{"formula": "Mg5Cd3S8", "sg": "P222", "case": "-1% strain applied along the [100] axis", "xc": "PBEsol", "lattice constant a [Å]": 5.638, "lattice constant b [Å]": 5.749, "lattice constant c [Å]": 11.50, "density [g/cm³]": 3.187, "mean distance to the nearest neighbour [Å]": 2.458, "shortest distance from S to its first shell of neighbours [Å]": 2.442}
{"formula": "CdMg5Te6", "sg": "C2", "case": "+1% strain applied along the [010] axis", "xc": "PET-MAD-S 1.6 (machine-learned potential)", "volume [Å³ per atom]": 27}
{"formula": "HfNb2C2Si", "sg": "P3m1", "xc": "MACE-MPA-0 (machine-learned potential)", "bulk modulus [GPa]": 196}
{"formula": "SnSiGeO6", "sg": "P2", "xc": "rigid-ion Morse (force field)", "volume [Å³ per atom]": 18}
{"formula": "zinc blende ZnS", "measured": "volume 20.51 Å³/atom (diffraction)", "xc": "Stillinger-Weber (force field)", "volume [Å³ per atom]": 20}
{"formula": "lithium bismuthate (LiBiO3)", "sg": "R-3", "xc": "PBEsol", "lowest optical phonon at the zone centre (negative if imaginary) [cm⁻¹]": 88.41, "mean electronic relative permittivity": 5.072, "long-wavelength refractive index (mean over directions)": 2.252}
{"formula": "PtTe", "sg": "P4_2/mmc", "xc": "PBEsol", "energy of formation [eV per atom]": -0.2}
{"formula": "Tb2Fe3GaSn4", "sg": "Cmc2_1", "xc": "PBE", "lattice constant a [Å]": 4.212, "lattice constant b [Å]": 26.51, "lattice constant c [Å]": 7.232}